Calculated properties

Task: estimate the evGW0@r2SCAN result for monoclinic Sc2In2P3F3 (C2, #5) (+3% axial strain in the [010] direction).
Answer: calculated smallest direct gap 1.754 eV

Task: estimate the PBEsol result for monoclinic La2ScAlO6 (C2/m, #12).
Answer: calculated smallest direct gap 4.062 eV

Task: estimate the HSE06 result for monoclinic Na2Ge2Se5 (P21/c, #14).
Answer: calculated smallest direct gap 2.838 eV and mh* (harmonic average over directions) 3.810 m_e

Task: estimate the r2SCAN+D3(BJ) result for CS2 (P42/mnm).
Answer: calculated smallest direct gap 3.164 eV

Task: estimate the GAM result for triclinic ordered Mg0.2Cd0.4Zn0.4O (P1, #1) (-1% (001) biaxial strain).
Answer: calculated smallest direct gap 0.845 eV

Q: What does HISS give for cubic Ne (Fm-3m, #225)?
A: The calculated smallest direct gap is 15.99 eV.
In the lab, Ne (Fm-3m) shows a band gap of 21.58 eV (at an unstated temperature, by optical transmission, on a film).

Q: What does TASK give for monoclinic K2AuCuTe2 (C2/m, #12)?
A: The calculated smallest direct gap is 2.205 eV.

Q: What does PBEsol give for rhombohedral GaBP2 (R3m, #160)?
A: The calculated smallest direct gap is 0.805 eV.